Q: What does DFT (PBEsol) give for W2Nb2C3 (C2/m)?
A: The density of states within about 0.2 eV of the Fermi energy is 0.405 states/eV per atom.

Q: What does HISS give for TaNbWMo (F-43m) (uniaxially strained by +1.5% along [001])?
A: The average volume per atom is 16.6 Å3/atom.

Task: estimate the DFT (PBEsol) result for CoPd4In5 (P4/mmm).
Answer: crystallographic density Dx 10.57 g cm⁻³, mean nearest-neighbour (NN) spacing 2.775 Å, unit-cell edge length a 3.177 Å, c-axis lattice parameter 16.48 Å and average first-shell bond length around the In site 2.877 Å

Task: estimate the HSE06 hybrid DFT result for MgSnPBi (I212121).
Answer: ΔEf -0.17 eV atom⁻¹

Task: estimate the r2SCAN meta-GGA result for Pd3Cd (Pm-3m) (fixed Pd3In cell).
Answer: density of states within about 0.2 eV of the Fermi energy 0.942 states/eV per atom

Task: estimate the PET-OMat-S (machine-learned potential) result for HfZr3P4 (P3m1).
Answer: average volume per atom 18.5 Å3/atom

Q: What does r2SCAN meta-GGA give for Tl2AlF6 (C2/m)?
A: The reflectivity R(λ = 589 nm) is 4.179 %, the RI at 589 nm is 1.317, the extinction coefficient at 589 nm is 0.360, the RI at 193 nm is 1.611 and the extinction coefficient at 193 nm is 0.282.

Task: estimate the N12-SX result for InTlF6 (R-3) (fixed InRhF6 cell) (remark: doubtful).
Answer: directionally averaged hole effective mass (harmonic mean) 1.776 m₀

Q: What does SCAN+rVV10 give for MoTa2Se3Te3 (P3m1)?
A: The average volume per atom is 23.9 Å3/atom.

Task: estimate the rSCAN result for Ba2CdIn7 (P-4m2).
Answer: density of states within about 0.2 eV of the Fermi energy 0.322 states/eV per atom

Task: estimate the HSE06 hybrid DFT result for Nb4Co3Ni3Cu2 (Pm) ((001) in-plane biaxial strain of -1.6%).
Answer: average volume per atom 12.5 Å3/atom

Task: estimate the r²SCAN+D3(BJ) result for Ti10B5CSi4 (Pm) (uniaxially strained by +1% along [100]).
Answer: density of states within about 0.4 eV of the Fermi energy 0.432 states/eV per atom, total energy per atom referenced to zero strain 0.585 meV per atom and uniaxial normal stress (compression negative) 1.769 GPa

Task: estimate the PET-MAD-S 1.6 (machine-learned potential) result for X2-Y2SiO5 ((010) in-plane biaxial strain of +0.5%).
Answer: average volume per atom 13.5 Å3/atom
Measurements on unstrained Y2SiO5 (C2/c) find a volume of 13.32 Å³/atom (diffraction).

Q: What does optPBE-vdW give for Co2PdCu2 (C2/m) (remark: doubtful: it includes the strain energy of another functional's geometry)?
A: The ΔEf is 0.10 eV atom⁻¹.

Task: estimate the PET-MAD-S 1.6 (machine-learned potential) result for Hg3Zn2Se5 (Cm) (uniaxially strained by +3% along [100]).
Answer: average volume per atom 27.0 Å3/atom

Q: What does HSE06 hybrid DFT give for AgBC4PN3 (R3m) (remark: doubtful)?
A: The directionally averaged hole effective mass (harmonic mean) is 2.607 m₀.

Task: estimate the PBEsol+DMFT result for FePt5 (C2/m) ((100) in-plane biaxial strain of -2%).
Answer: largest long-lived d-shell local moment in the paramagnetic state 2.870 μ_B and largest instantaneous d-shell magnetic moment 3.019 μ_B

Q: What does PET-OMat-S (machine-learned potential) give for Fe2Mn (C2/m) (+1.5% uniaxial strain along [010])?
A: The average volume per atom is 11.2 Å3/atom.

Q: What does HSE06 hybrid DFT give for As4SSe5 (C2/m) (remark: doubtful: it includes the strain energy of another functional's geometry)?
A: The ΔEf is 0.00 eV atom⁻¹.

Q: What does r2SCAN meta-GGA give for Y2ScGaN4 (Pmm2)?
A: The average volume per atom is 12.7 Å3/atom.

Q: What does MACE-MPA-0 (machine-learned potential) give for Pt4Pd4Ga (I4/mmm)?
A: The Hill-averaged shear modulus GH is 54.55 GPa, the Young's modulus E in the Hill approximation is 150.0 GPa, the elastic constant C11 is 278.2 GPa, the elastic constant C12 is 136.9 GPa, the elastic constant C13 is 180.5 GPa and the elastic constant C33 is 240.4 GPa.

Q: What does rVV10 give for ZrTeHI (R3m)?
A: The calculated Eg^dir is 1.702 eV.

Task: estimate the EAM (force field) result for Ta3W13 (Amm2).
Answer: average volume per atom 16.2 Å3/atom

Q: What does r2SCAN meta-GGA give for AmBr3 (P63/m)?
A: The ΔEf is -1.95 eV atom⁻¹.